Simulation summary

Formula	Space group	Case	experimental value	Functional	Remark	Result
intermetallic Pd$_7$Ni$_5$(100) surface	No. 12	film thickness 16.3 Å	-	MEAM (force field)	-	E$_{surf}$ 1.67 J/m^2
Ga$_2$In$_5$P$_6$As	No. 160	neutral native P interstitial (P$_{\mathrm{i}}$), pure-element reservoirs, 42-atom supercell	-	HSE06 hybrid DFT	doubtful: it includes the strain energy of another functional's geometry	formation energy 2.96 eV
intermetallic Y$_3$Cu$_8$Ga	No. 8	Pd dopant on a Cu site (PdCu) (site 2 of 4), 1/24 substitution	-	r2SCAN meta-GGA	-	density of electronic states g(E) within roughly 0.4 eV on either side of the Fermi level 0.508 states/eV per atom
CrMnSb2O8	Cmmm	(010) surface, 9.9 Å film	-	PET-OMat-S (machine-learned potential)	not the ground state	E$_{surf}$ 0.50 J/m^2
CoTeI	Pmmn	sheet, 1 layer	-	rVV10	-	energy of cleavage 0.40 J/m^2
padmaite (BiPdSe)	-	Sn dopant on a Pd site (SnPd), 1/8 substitution	-	r2SCAN meta-GGA	-	density of electronic states g(E) within roughly 0.4 eV on either side of the Fermi level 0.326 states/eV per atom
GdO2	C2/m	(010) surface, 3.9 Å film	-	LDA+U+SOC	-	VBM depth below vacuum 4.93 eV
HfSnSe4	P21/m	sheet, 2 layers	-	r²SCAN+D3(BJ)	-	VBM depth below vacuum 6.15 eV
Ca3Pt4Ga2	C2/m	(110) surface, 7.8 Å film	-	DFT (PBEsol)	-	E$_{surf}$ 1.14 J/m^2
lanthanum nickel copper oxide (La$_2$NiCuO$_6$)	No. 148	(11$\bar{2}$0) surface, film thickness 5.4 Å	-	DFT (PBEsol)	-	workfunction 5.67 eV
HfIn$_2$SiO$_7$	No. 8	Pb dopant on an In site (PbIn), 1/6 substitution	-	DFT (PBEsol)	-	net spin magnetic moment per cell 0.998 μ_B; largest on-site spin moment 0.213 μ_B
Ir5Rh	Amm2	(110) surface, 4.6 Å film	-	r2SCAN meta-GGA	doubtful	density of electronic states g(E) within roughly 0.2 eV on either side of the Fermi level 1.473 states/eV per atom
intermetallic Sc$_2$NbZn	No. 123	-	-	BLYP	-	density of electronic states g(E) within roughly 0.2 eV on either side of the Fermi level 0.991 states/eV per atom; average v$_F$ 2.762 10⁵ m/s
intermetallic PdCu$_2$Sn$_4$	No. 166	-	-	DFT-LDA	-	mean atomic volume 19.7 A^3/atom
nickel tungsten phosphide (NiWP$_2$)	No. 194	(10$\bar{1}$0) surface, film thickness 8.6 Å	-	HSE06 hybrid DFT	-	density of electronic states g(E) within roughly 0.2 eV on either side of the Fermi level 0.409 states/eV per atom
YSI	No. 59	-	-	r²SCAN+D3(BJ)-ATM+SOC	-	directionally averaged hole effective mass (harmonic mean) 0.608 m_0
Sr2LaCoMnO7	I4mm	neutral Sr vacancy (9-fold site), 48-atom cell	-	HSE06 hybrid DFT	doubtful	net spin magnetic moment per cell 14 μ_B
intermetallic Mg$_4$LaZn$_8$	No. 12	neutral Zn vacancy (VZn) (site 2 of 4), calculated in a cell of 26 atoms	-	vdW-DF2	-	density of electronic states g(E) within roughly 0.4 eV on either side of the Fermi level 0.376 states/eV per atom
Mo$_2$SeTe$_3$	-	neutral Te vacancy (VTe) (site 1 of 3) in a sheet, calculated in a cell of 36 atoms	-	r2SCAN meta-GGA	doubtful	workfunction 4.63 eV
cesium nickel fluoride (CsNiF$_3$)	No. 160	Sb dopant on a Ni site (SbNi) (site 1 of 2), 1/6 substitution	-	mBEEF	doubtful: it includes the strain energy of another functional's geometry	energy of substitution 2.08 eV
intermetallic HfIrCoIn	No. 216	-	-	PBEsol+DMFT	-	largest lasting magnetic moment of any d shell in the paramagnetic regime 0.784 μ_B; maximum short-time (τ = 0) d-shell moment 1.544 μ_B; quasiparticle mass enhancement 1/Z 2.466
niobium tin selenide (Nb$_6$SnSe$_8$)	No. 147	-	-	GFN1-xTB (tight binding)	doubtful: the average over energy may be far from the value at the Fermi level itself, and can even change the other way	density of electronic states g(E) within roughly 0.4 eV on either side of the Fermi level 0.904 states/eV per atom
intermetallic Sc$_3$Pd$_{12}$Sn	No. 123	neutral Pd vacancy (VPd) (site 2 of 5), calculated in a cell of 32 atoms	-	DFT (PBEsol)	-	density of electronic states g(E) within roughly 0.4 eV on either side of the Fermi level 0.606 states/eV per atom
intermetallic CaMg$_6$Cu$_6$	No. 12	-	-	HSE06 hybrid DFT	-	density of electronic states g(E) within roughly 0.4 eV on either side of the Fermi level 0.335 states/eV per atom
Ni$_2$PtTe$_3$Se$_2$S	No. 1	-	-	SOGGA11	doubtful: it includes the strain energy of another functional's geometry	ΔE$_{mix}$ vs. R3 PtNi$_2$Te$_3$Se$_3$ and R3 PtNi$_2$Te$_3$S$_3$ 4.652 meV atom⁻¹
Pt$_2$La$_2$SbP	No. 156	-	-	r2SCAN meta-GGA	-	density of electronic states g(E) within roughly 0.2 eV on either side of the Fermi level 0.382 states/eV per atom
intermetallic Ti$_7$Nb$_3$	No. 12	-	Ti0.7Nb0.3 (alloy, Im-3m): Young's modulus = 66 GPa (polycrystal, annealed 800 °C and water quenched), Debye temperature = 226 K (calorimetric, read from smoothed curve through measured data, low-temperature specific heat)	PET-OMat-S (machine-learned potential)	-	Voigt–Reuss–Hill shear modulus 12.43 GPa; polycrystalline Young's modulus (Hill) 35.96 GPa; Poisson's ratio (Voigt–Reuss–Hill average) 0.447; polycrystalline longitudinal sound velocity 4.693 km s⁻¹; S-wave velocity of the polycrystalline material 1.458 km s⁻¹; Debye temperature (elastic) 190.7 K
rubidium gallium bromide (RbGaBr$_6$)	No. 1	Cl dopant on a Br site (ClBr) (site 1 of 6), x_Cl = 5.56%	-	r2SCAN meta-GGA	-	lattice constant a 6.352 angstrom; unit-cell parameter b 6.845 angstrom; unit cell dimension c 7.427 angstrom; average distance from the dopant atom to the nearest neighboring atom 2.186 angstrom; change in average atomic volume -0.814 %
InPd2SnBi	C2/m	-	-	DFT-LDA	doubtful: it includes the strain energy of another functional's geometry	formation energy from the elements -0.36 eV per atom
KHgC2N2I	Cmcm	Ga substituting for Hg, 1 in 6	-	DFT (PBEsol)	-	energy of substitution 0.50 eV
MoSSe	No. 58	-	MoSSe (P3m1): band gap = 1.96 eV (film, 1 layer, 13 K, scanning tunnelling spectroscopy)	LC-ωPBE	-	theoretical largest energy gap near the Fermi level 4.866 eV; theoretical E$_{LUMO}$ − E$_{HOMO}$ 4.866 eV
Cu$_2$SiTe$_4$	No. 121	I dopant on a Te site (ITe), x_I = 12.5%	-	HSE06 hybrid DFT	-	density of electronic states g(E) within roughly 0.4 eV on either side of the Fermi level 0.492 states/eV per atom